Calculated properties

PBE gives rhombohedral titanium chromium oxide (TiCrO₃) [R32] (+1% biaxial strain in the (0001) plane) a strain normal to the (0001) plane of -0.965 %.
TPSS predicts that hexagonal Zr-Cu-Ga compound Zr₃Cu₄Ga₂ [P6̄2m] has a theoretical band gap of 0.00 eV.
PBEsol gives trigonal lanthanum indium nitride (LaIn₂N₃) [P3̄m1] a lattice constant a of 3.478 Å, a lattice constant c of 8.163 Å, a density of 7.974 g/cm³ and a mean distance to the nearest neighbour of 2.407 Å.
PBE gives rhombohedral lithium titanium oxide (Li₇TiO₆) [R3] a density of states within about 0.4 eV of the Fermi level of 0.369 states/eV per atom.
LDA gives PbSiSe3 [R3m] (-0.8% biaxial strain in the (0001) plane) a density of states within about 0.2 eV of the Fermi level of 0.208 states/eV per atom.
rSCAN gives monoclinic HfO₉Pb₃SnZr [Pm] (remark: doubtful) an electron effective mass of 0.37 electron masses.
BLYP+D3 gives CsCuCl3 [C2221] (-1% biaxial strain in the (001) plane) a volume of 28.6 Å³ per atom. Experiment gives unstrained CsCuCl3 (P6122) a volume of 26.94 Å³/atom (diffraction).
PBEsol predicts that rhombohedral cadmium zinc tin oxide (CdZnSn₂O₆) [R3] (-2.25% biaxial strain in the (10-10) plane) (remark: doubtful) has a hole mass (harmonic mean over directions) of 2.571 m_e and an energy relative to the unstrained cell of 9.073 meV/atom.
PBE gives orthorhombic O₈Si₂SnTi [Immm] an electron effective mass of 1.65 electron masses.
PBE gives monoclinic lutetium tantalum oxide (LuTaO₄) [P2₁] an electron effective mass of 1.84 electron masses.
PBE gives nantokite (ClCu) a volume of 20.0 Å³ per atom. Experimentally, ClCu (F-43m) has a volume of 19.90 Å³/atom (diffraction).
AM05 predicts that trigonal scandium indium aluminum nitride (ScInAlN₃) [P3m1] (+1.8% shear strain between [1-100] and [0001]) has a hole mass (harmonic mean over directions) of 0.594 m_e.
PBEsol gives w-BN (+1.5% uniaxial strain along [0001], other dimensions held) an energy relative to the unstrained cell of 4.120 meV/atom and a uniaxial stress, positive in tension of 14.87 GPa.
PBE predicts that monoclinic gallium aluminum arsenide (Ga₂AlAs₃) [Cc] has a volume of 23.8 Å³ per atom.
r2SCAN gives MoW [P3m1] (on the lattice of TiW) a density of states within about 0.2 eV of the Fermi level of 1.009 states/eV per atom.
PBEsol predicts that tetragonal Si₂W (-1% uniaxial strain along [100]) has a density of states within about 0.2 eV of the Fermi level of 0.088 states/eV per atom, an energy relative to the unstrained cell of 1.687 meV/atom and a uniaxial stress, positive in tension of -4.051 GPa.
PBE gives ErFe5Al7 [Imm2] a formation energy of -0.40 eV per atom.
GFN1-xTB (tight binding) gives wurtzite GaP a volume of 22.5 Å³ per atom. Experimentally, GaP (F-43m) has a volume of 20.24 Å³/atom (diffraction).
r2SCAN gives tetragonal hafnium tantalum carbide (HfTaC₂) [P4/mmm] (on the lattice of TiTaC2) a bulk modulus of 424 GPa.
r2SCAN gives monoclinic GeHfO₇Sc₂ [Cm] (+1% biaxial strain in the (001) plane) a volume of 13.7 Å³ per atom.
r2SCAN predicts that tetragonal Ge₂NbO₆Zr [P4/mmm] has a formation energy of -2.02 eV per atom.
HSE06@PBE gives hexagonal MoSeTe [P6̄m2] (+3.6% biaxial strain in the (0001) plane, other dimensions held) (remark: doubtful: the step to a band edge, which was taken from another method's bands, may not hold here) a theoretical band gap of 0.62 eV.
PET-OMAD-S (machine-learned potential) predicts that cubic W-V compound WV₂ [Fd3̄m] has a volume of 13.7 Å³ per atom.
PET-OMAD-S (machine-learned potential) predicts that CaMgSi [P4/nmm] (on the lattice of BaMgSi) has a bulk modulus of 19 GPa.